r²SCAN predicts that Ca3Al2Hf2SiO12 [I-42d] has a density ρ of 5.20 g/cm^3, an E_compound − E_competing phases of -17 meV/atom and a cohesive energy (E_coh) of 6.75 eV/atom.
r²SCAN gives ThMn6Pt21 [R-3] an E_form of -0.57 eV/atom.
r²SCAN predicts that CaYGa4 [P6/mmm] has a V/N of 21.9 Å^3/atom.
HSE06 predicts that InCl [Pm-3m] has a calculated bandgap of 1.64 eV.
r2SCAN+rVV10 predicts that Sc2Te2Se [R-3m] has a V/N of 27.5 Å^3/atom.
r²SCAN predicts that RhCdSn [Fddd] has an E_form of -0.33 eV/atom.
r²SCAN predicts that LiMgSn2Ta3WO16 [P1] has a calculated bandgap of 3.15 eV.
HSE06 gives RaHfN2 [P4/nmm] a calculated bandgap of 1.96 eV.
r²SCAN gives Cs2Zr11Al3Sb2 [I4/mmm] an E_form of -0.37 eV/atom.
r²SCAN predicts that a CoCuZn2Sb2(112) slab [I-42d] (remark: on the Zn side of (112), next to Co and Zn) has a dissociative chemisorption energy of H2 with fragments on neighbouring sites at the r²SCAN level of -0.96 eV.
HSE06 predicts that Co8Mn7CrS16 [P2] has a calculated bandgap of 1.28 eV.
In the lab, CuGeO3 (Pmma) shows a volume of 11.95 Å³/atom (diffraction). r2SCAN+U+rVV10 gives CuGeO3 [C2/m] a V/N of 12.3 Å^3/atom.
r²SCAN predicts that a Mg2ZrO4(001) slab [P4_122] has a surface energy of 1.33 J/m2.
r2SCAN+rVV10 gives LiSr2CuAs2 [P-6m2] a bulk modulus B of 55 GPa.
r²SCAN predicts that La2PtGe [P2_1/m] has a V/N of 26.8 Å^3/atom.
learned potential, on a structure that it relaxed and DFT didn't gives the (001) surface of Ta6Ru7 [P-1] (slab: large) a MLIP adsorption energy of H (MLIP-relaxed structure, no DFT relaxation) of -0.40 eV.